r²SCAN gives CrFeCo2 (space group P4/mmm) (remark: doubtful) a lattice parameter along the a axis of 3.568 Å and a cell length c of 3.586 Å. r²SCAN predicts that bismuth substituting for tungsten (site 1 of 3) in Nb3W3Mo (space group Cm) (1 in 12) has a lattice parameter along the a axis of 4.568 Å, a lattice constant b of 3.235 Å, a cell length c of 16.16 Å, a mean dopant-site bond length (CN = 14) of 3.006 Å and a change in cell volume per atom of 1.611 %. GGA-PBEsol predicts that ruthenium substituting for iron in hexagonal FeGe (1 in 18) has a lattice parameter along the a axis of 4.922 Å, a cell length c of 3.982 Å, a mean dopant-site bond length (CN = 10) of 2.518 Å and a change in cell volume per atom of 1.417 %. r²SCAN predicts that antimony substituting for tin (6-fold site) in a sheet of Sn2O3 (1 in 12) has a lattice parameter along the a axis of 3.243 Å, a lattice constant b of 14.93 Å, a geometric thickness (center to center of the outermost atoms) of 5.005 Å, a mean dopant-site bond length (CN = 6) of 2.133 Å and a per-atom area change ΔA/A0 of 0.667 %. r²SCAN predicts that Bi3Se3O (space group P63/m) has a lattice parameter along the a axis of 8.694 Å and a cell length c of 6.107 Å. GGA-PBEsol gives phosphorus substituting for oxygen (2-fold site) in α-UO3 (space group P-3m1) (1 in 27) a lattice parameter along the a axis of 3.748 Å, a cell length c of 4.252 Å, a mean dopant-site bond length (CN = 2) of 2.428 Å and a change in cell volume per atom of 2.580 %. r²SCAN gives CaCoOS (space group Cmc2_1) a lattice parameter along the a axis of 3.740 Å, a lattice constant b of 6.493 Å and a cell length c of 10.95 Å. r²SCAN predicts that selenium substituting for niobium in KNbO3 (space group Amm2) (1 in 6) has a lattice parameter along the a axis of 3.985 Å, a lattice constant b of 5.731 Å, a cell length c of 5.771 Å, a mean dopant-site bond length (CN = 6) of 2.042 Å and a change in cell volume per atom of 1.285 %. Measurements on CaFeO2Cl (C2/m) find a = 9.999, b = 3.828, c = 8.712 Å (re-evaluation of earlier diffraction data in C2/m, on the paper's own axes). r²SCAN gives CaFeO2Cl (space group C2/m) (remark: not the ground state) a lattice parameter along the a axis of 10.06 Å, a lattice constant b of 3.822 Å and a cell length c of 8.743 Å. r²SCAN predicts that Rh3Te8 (space group R-3) has a lattice parameter along the a axis of 9.258 Å and a cell length c of 11.12 Å. r²SCAN predicts that Cs3RbCd2Pb2 (space group Pm) has a lattice parameter along the a axis of 7.332 Å, a lattice constant b of 7.022 Å and a cell length c of 7.618 Å. Experiment gives Nb2GaC (P63/mmc) a = 3.13, c = 13.56 Å (powder). GGA-PBEsol gives Nb2GaC MAX phase (space group P6_3/mmc) a lattice parameter along the a axis of 3.118 Å and a cell length c of 13.47 Å.